## Al3Sc2In2N7 in I4/mmm, +1.5% biaxial strain in the (001) plane
r2SCAN results
mean atomic volume: 10.8 Å3/atom

## tetragonal Ta₂VO₆ in P4₂/mnm, +2% biaxial strain in the (100) plane
PBEsol results
remark: not the ground state
mean atomic volume: 11.5 Å3/atom
measured: unstrained Ta2VO6 (P42/mnm): volume = 11.05 Å³/atom (diffraction)

## monoclinic Li₄CdN₂ in C2/m, +2.4% biaxial strain in the (0001) plane
PBEsol results
mean atomic volume: 11.4 Å3/atom

## BaCu2GeS4 in I-42m
rSCAN results
mean atomic volume: 21.4 Å3/atom
measured: BaCu2GeS4 (P31): volume = 21.65 Å³/atom (diffraction)

## monoclinic FeNi₂S₄ in C2/m
r2SCAN results
remark: doubtful: it relaxed to a cell whose proportions differ from the given one's by over 8%
mean atomic volume: 15.4 Å3/atom
measured: FeNi2S4 (Fd-3m): volume = 15.14 Å³/atom (diffraction)

## hexagonal BaCo₂Ge in P6₃/mmc
PBEsol results
mean atomic volume: 20.5 Å3/atom

## orthorhombic Ti₂MoGe₂Si₄ in C222, -0.75% biaxial strain in the (100) plane
PET-OMAD-S (machine-learned potential) results
mean atomic volume: 14.0 Å3/atom

## tetragonal TaAl₈ in I4/mmm
optPBE-vdW results
mean atomic volume: 16.6 Å3/atom

## orthorhombic Sc₃InAl₂N₆ in Amm2, -2.4% uniaxial strain along [010]
HSE06 results
mean atomic volume: 10.5 Å3/atom

## LuTaS4 in P2/m
BEEF-vdW results
mean atomic volume: 24.4 Å3/atom

## monoclinic calcium pyroniobate (Ca₂Nb₂O₇) in C2/m, -1% biaxial strain in the (001) plane
r2SCAN results
mean atomic volume: 15.9 Å3/atom
measured: unstrained Ca2Nb2O7 (Pna21): volume = 12.72 Å³/atom (diffraction)

## orthorhombic MnZr₃O in Cmcm
r2SCAN+rVV10 results
mean atomic volume: 16.0 Å3/atom

## Y6LuGaO in F-43m
SevenNet-0 (machine-learned potential) results
mean atomic volume: 27.4 Å3/atom

## tetragonal PdNi₂Sn in P4/mmm
PBEsol results
mean atomic volume: 13.6 Å3/atom

## rhombohedral KCu₃S₂ in R3̄m
MACE-MPA-0 (machine-learned potential) results
mean atomic volume: 18.8 Å3/atom
measured: KCu3S2 (C2/m): volume = 18.23 Å³/atom (diffraction)

## tetragonal Cu₉Hg₂Ge in P4/mmm
optB88-vdW results
mean atomic volume: 13.9 Å3/atom